First-principles data

With r²SCAN, we obtain for BaO12P4Rb2 (space group No. 82) a conduction-band density-of-states effective mass of 0.53 m_0, a conduction-band effective DOS at room temperature of 9.5e+18 cm^-3, a gap to the next-higher conduction band of 1.34 eV, a mh* of 33 m_0, a valence-band density-of-states effective mass of 29 m_0 and a valence band effective density of states Nv at room temperature of 4e+21 cm^-3.

Calculations on C14H10FNOS (space group P-1) with r²SCAN+rVV10 yield a calculated bandgap of 2.6 eV.

Calculations on CdCsI6Y (space group No. 149) with r²SCAN+rVV10 yield a Vzz at the Cd nucleus of -0.67 ×10²¹ V/m², an EFG asymmetry parameter η at the Cd site of 0.00, a Vzz at the I nucleus of -19.4 ×10²¹ V/m², an EFG asymmetry parameter η at the I site of 0.51, an abs(CQ) for I of 322 MHz and a highest NQR transition frequency for I of 92.3 MHz.

Calculations on Sr2MgPt3Zn4 (space group P-4m2) with r²SCAN yield a Fermi-level density of states of 0.42 per eV per atom.

With r²SCAN+rVV10 shifted to the HSE06 gap, we obtain for RbMnPuSe3 (space group P21/m) a 589 nm refractive index along an indicatrix axis inclined at 34° to a of 2.12, a 589 nm refractive index for polarization 51° off the c-axis of 2.46 and a refractive index nb at 589 nm of 2.47.

Calculations on CuF6HgNa2 (space group No. 14) with r²SCAN shifted to the HSE06 gap yield a long-wavelength refractive index of 1.53, an electronic dielectric constant of 2.34, a refractive index at 589 nm of 1.55, a long-wavelength birefringence of 0.044, an optical birefringence at 589 nm of 0.047 and an Abbe number (νd) of 43.

Measurements on BF7Sn2 (P21/c) find a volume of 16.80 Å³/atom (diffraction). Calculations on BF7Sn2 (space group No. 62) with r²SCAN+rVV10 yield a mean atomic volume of 15 Å3/atom.

Calculations on C18H11BrCl2N2O (space group No. 2) with r²SCAN+rVV10 shifted to the HSE06 gap yield a n(589 nm) at 54° from the b axis of 1.76, a 589 nm refractive index for polarization 9° off the c-axis of 1.93 and a 589 nm refractive index along an indicatrix axis inclined at 28° to a of 2.20.

Calculations on Mg3O4Zn (space group No. 215) with r²SCAN yield an effective mass of electrons of 0.34 m_0.

Calculations on MoPd (space group No. 51) with r²SCAN yield a ρλ along the worst axis of 15.4 ×10⁻¹⁶ Ω m².

With r²SCAN+U, we obtain for H2MnO7P2 (space group No. 15) a largest on-site spin moment (sphere-integrated) of 4.21 μB and a stabilization energy of the best altermagnetic state over the best competing magnetic state of -0.3 meV per magnetic atom.

Calculations on BrOSb (space group No. 12) with r²SCAN+rVV10 yield an E_f of -1.1 eV/atom.

Calculations on stoiberite (Cu5O10V2) with r²SCAN yield a stiffness coefficient c46 of 1.4 GPa.

Calculations on MnTi4V (space group No. 12) with r²SCAN yield a mean atomic volume of 16 Å3/atom.

Calculations on DyK2TbTe4 (space group No. 10) with r²SCAN+rVV10 yield a mean atomic volume of 35 Å3/atom.

With r²SCAN, we obtain for Mg2N4ReSr (space group No. 31) an electron effective mass along b of 1.5 m_0 and an electron m* (∥ c) of 2.3 m_0.

With r²SCAN, we obtain for Cs3Pb4Pd (space group No. 59) a Fermi-level density of states of 0.28 per eV per atom.

With r²SCAN+U, we obtain for Sr2DyCu2GaO7 (space group Ima2) a NN Ga–O separation of 1.83 Å, a NN Cu–O separation of 1.93 Å, a NN Dy–O separation of 2.35 Å and a NN Sr–O separation of 2.46 Å.

Calculations on La2Nb3O8S2 (space group Pnnm) with r²SCAN yield an E_f of -3.0 eV/atom.

With r²SCAN, we obtain for Al5HfSc4 (space group No. 123) an imaginary part of the interband dielectric function at 0.5 eV of 44, an imaginary part of the interband dielectric function at 0.75 eV of 30, an imaginary part of the interband dielectric function at 1 eV of 31, an imaginary part of the interband dielectric function at 1.25 eV of 21, an imaginary part of the interband dielectric function at 1.5 eV of 20 and an imaginary part of the interband dielectric function at 2 eV of 17.

With r²SCAN, we obtain for Cs3SrCu2(SCN)7 (space group I-42m) a mean atomic volume of 22 Å3/atom.

With r²SCAN, we obtain for F9Li2Rb3Ti (space group No. 164) an effective mass of holes in the a–b plane of 3.6 m_0.

Calculations on InN2Sc4Sn (space group No. 187) with r²SCAN yield a Fermi-level density of states of 0.45 per eV per atom.

Calculations on TiCoRuSn (space group F-43m) with r²SCAN yield a N(EF) with SOC of 0.37 per eV per atom.